Calculated properties

Compound & Space group & System & Functional & Remark & Result & measured \\
\hline
TaCo4Au & No. 216 & - & EAM (force field) & - & B0 187 GPa & - \\
IrSbP & No. 14 & +1.6% biaxial (001) strain at constant perpendicular cell length & TASK & doubtful & me* 1.34 m_e & - \\
double perovskite MgLa2GeO6 & - & - & HSE06+BSE & doubtful & binding energy Eb of the lowest-energy direct exciton 0.584 eV; lowest bright exciton energy 5.695 eV; index of refraction n at a wavelength of 589 nm accounting for electron-hole attraction 2.128 & - \\
C6H6N2O2Te & No. 2 & 1 GPa & rVV10 & without LO-TO splitting & highest phonon wavenumber at q = 0 (without LO–TO splitting) 3330 cm⁻¹ & - \\
Ge4SSe3 & No. 123 & - & PET-OMAD-S (machine-learned potential) & - & Voigt–Reuss–Hill shear modulus 31.59 GPa; isotropic Young's modulus in the Voigt–Reuss–Hill (VRH) scheme 81.36 GPa; c11 105.9 GPa; c12 71.28 GPa; c13 13.64 GPa; c33 166.7 GPa & - \\
Au8Ba2Bi3As & No. 6 & - & MACE-MPA-0 (machine-learned potential) & doubtful: it relaxed to a cell whose proportions differ from the given one's by over 8% & lowest Γ-point phonon frequency excluding acoustic modes (imaginary reported as negative) 15.07 cm⁻¹ & - \\
Cu2MgGeTe4 & I-4 & - & MACE-MPA-0+D3(BJ) (machine-learned potential) & - & c44 18.31 GPa; polycrystalline Poisson's ratio ν (Hill average) 0.378; polycrystalline P-wave velocity 3.447 km/s; isotropic aggregate VS 1.526 km/s; elastic Debye temperature θD 168.8 K & - \\
rutile MoO2 & P42/mnm & +1.5% biaxial strain in the (110) plane & DFT-r2SCAN & - & average volume per atom 11.7 Å3/atom & unstrained MoO2 (P42/mnm): volume 11.02 Å³/atom (diffraction) \\
Ge2Sn3ZnO6 & No. 99 & - & DFT (LDA) & - & calculated band gap 0.89 eV & - \\
Eu2O2Se & No. 164 & - & PBEsol+SOC & - & electronic density of states near the Fermi level (within about 0.2 eV) 1.923 states/eV per atom; largest local magnetic moment (spin contribution) 6.063 μB; largest magnitude of the atomic orbital moment μL 0.922 μB & - \\
BaAlGeF & No. 129 & - & SG4 & - & ΔEf -1.71 eV per atom & - \\
Hg3ZnSTeSe2 & No. 38 & - & DFT-r2SCAN & - & average volume per atom 28.4 Å3/atom & - \\
Pt5CuP & No. 123 & uniaxial [100] strain of -1.2% & DFT-PBEsol & - & calculated band gap 0.00 eV & - \\
RbCeS2 & No. 166 & sheared by +6.75% between the [11-20] and [0001] axes & LDA (VWN) & - & magnetic moment 0.25 Bohr magnetons per atom & - \\
SnZn4Te5 & R-3m & - & PET-OMAD-S (machine-learned potential) & without LO-TO splitting & highest phonon wavenumber at q = 0 (without LO–TO splitting) 153 cm⁻¹ & - \\
GaB4P4Sb & No. 44 & - & MACE-MPA-0 (machine-learned potential) & - & average volume per atom 14.4 Å3/atom & - \\
NaIn4I5 & R-3m & +1.2% biaxial strain in the (0001) plane & PBE0 & - & calculated band gap 2.70 eV & - \\
Ga3AsSb2 & Cm & - & DFT-HSE06 & - & calculated band gap 0.00 eV & - \\
YZnSn2 & No. 129 & uniaxial [100] strain of +3.6%, laterally clamped & vdW-DF2 & - & electronic density of states near the Fermi level (within about 0.2 eV) 0.432 states/eV per atom & - \\
RbScTe2 & No. 166 & - & DFT-r2SCAN & - & hole eff. mass (directional harmonic avg.) 0.321 m_e; Voigt–Reuss–Hill shear modulus 19.87 GPa; isotropic Young's modulus in the Voigt–Reuss–Hill (VRH) scheme 49.55 GPa; c11 60.67 GPa; c12 17.56 GPa & - \\
Zr5Te4 & No. 87 & (001) in-plane biaxial strain of +0.8% & OFR2 & - & electronic density of states near the Fermi level (within about 0.2 eV) 0.648 states/eV per atom & - \\
Na4Co7O16 & No. 4 & - & PBEsol+SOC & - & largest local magnetic moment (spin contribution) 2.602 μB; largest magnitude of the atomic orbital moment μL 0.108 μB & - \\
Ti2SiGeO8 & No. 119 & - & DFT (LDA) & doubtful & me* 3.10 m_e & - \\
C5H4N2O2 & No. 11 & - & MACE-MPA-0+D3(BJ) (machine-learned potential) & - & average volume per atom 10.3 Å3/atom & volume 10.17 Å³/atom (293 K, diffraction) \\
VIrSi & No. 189 & - & DFT-PBEsol & - & magnetic moment 0.36 Bohr magnetons per atom & - \\
K2BiRuO6 & No. 225 & - & MACE-MPA-0 (machine-learned potential) & - & Voigt–Reuss–Hill shear modulus 40.51 GPa; isotropic Young's modulus in the Voigt–Reuss–Hill (VRH) scheme 104.2 GPa; c11 166.5 GPa; c12 38.48 GPa; c44 29.57 GPa; polycrystalline Poisson's ratio ν (Hill average) 0.286 & - \\
Mg4ZnSeTe4 & No. 8 & +2.25% biaxial (001) strain at constant perpendicular cell length & PBEsol+D4 & doubtful & hole eff. mass (directional harmonic avg.) 0.374 m_e & - \\
Bi2Y2Te3S3 & No. 6 & - & DFT (LDA) & doubtful: it includes the strain energy of another functional's geometry & ΔEf -0.99 eV per atom & - \\
LaCoGe6 & No. 123 & - & r2SCAN+rVV10 & - & average volume per atom 19.0 Å3/atom & - \\
CsKInBi & No. 160 & - & DFT-r2SCAN & - & calculated band gap 0.55 eV & - \\
V2NiRh & No. 63 & uniaxial [100] strain of +1% & DFT-r2SCAN & - & d_max from V to its first coordination shell 2.672 Å; strain averaged over the two transverse directions -0.423 % & - \\
Hg3CdS2Se2 & No. 166 & - & MACE-MPA-0 (machine-learned potential) & without LO-TO splitting & highest phonon wavenumber at q = 0 (without LO–TO splitting) 212 cm⁻¹ & - \\